First-principles data

Q: What does r²SCAN+rVV10 give for the sodium calcium platinum phosphide NaCaPt2P2 [P-6m2]?
A: The mean atomic volume is 19.6 Å³ per atom.

Task: estimate the r²SCAN+rVV10 result for FeOCl-type titanium nitride iodide.
Answer: total magnetic moment per atom 0.00 μB/atom

Task: estimate the HSE06 result for the mercury tungsten oxide Hg2W2O7 [P-1].
Answer: computed smallest valence-to-conduction band separation at the same k-point 3.58 eV

Q: What does r²SCAN+rVV10 give for PbHgI4 [P1]?
A: The mean atomic volume is 41.4 Å³ per atom.

Task: estimate the r²SCAN+rVV10 result for 1:2 ordered perovskite barium magnesium tantalate.
Answer: mean atomic volume 13.6 Å³ per atom
When it is measured, the volume is 13.65 Å³/atom (diffraction).

Q: What does r2SCAN give for the zirconium beryllium silicide ZrBeSi [P-6m2]?
A: The r2SCAN resistivity of a square wire of width 8 nm at 300 K is 60.7 μΩ-cm.

Task: estimate the a calculation of effective masses (r²SCAN on HSE06+D3's structure, without spin-orbit coupling) result for indium selenide chloride [Pmmn].
Answer: average effective mass of holes 0.64 m_0, conduction-band density of states effective mass 0.69 m_0, minimum directional electron effective mass 0.40 m_0, electron effective mass in the heaviest direction 0.67 m_0, energy separation to the next conduction band at the CBM 0.25 eV and hole density-of-states effective mass 1.88 m_0

Q: What does r2SCAN give for MgBeC [P4/nmm]?
A: The total magnetic moment per atom is 0.00 μB/atom.

Task: estimate the r2SCAN result for the Mn-Cu-In-Sn compound Mn2Cu4InSn [R-3m].
Answer: total magnetic moment per atom 1.01 μB/atom

Q: What does PBEsol, at 300 K with vibrations give for the zinc nickel oxide ZnNi4O5 [I4/m]?
A: The V(300 K) from PBEsol including phonons is 9.06 Å³ per atom.

Q: What does r²SCAN+D4 give for lutetium oxybromide [Pmmn]?
A: The mean atomic volume is 22.8 Å³ per atom.
Experiment gives LuOBr (P4/nmm) a volume of 19.73 Å³/atom (293 K, diffraction).

Task: estimate the r²SCAN+rVV10 result for the rubidium sodium sulfide RbNaS [P4/nmm].
Answer: mean atomic volume 27.2 Å³ per atom
In the lab, it shows a volume of 27.78 Å³/atom (diffraction).

Task: estimate the r²SCAN+rVV10 result for lithium magnesium phosphate [Pna21].
Answer: lowest zone-center optical phonon frequency 83 cm^-1 and highest zone-centre vibrational frequency including the LO shift 1163 cm^-1

Q: What does PBEsol give for the tungsten nickel phosphide WNiP2 [P63/mmc]?
A: The electron-phonon resistivity at 300 K is 21.3 μΩ-cm.

Q: What does r²SCAN+rVV10 give for LaThN2Br [C2/m]?
A: The total magnetic moment per atom is 0.00 μB/atom.

Q: What does HSE06 give for SnBrF3 [P4/nmm]?
A: The computed smallest valence-to-conduction band separation at the same k-point is 2.74 eV.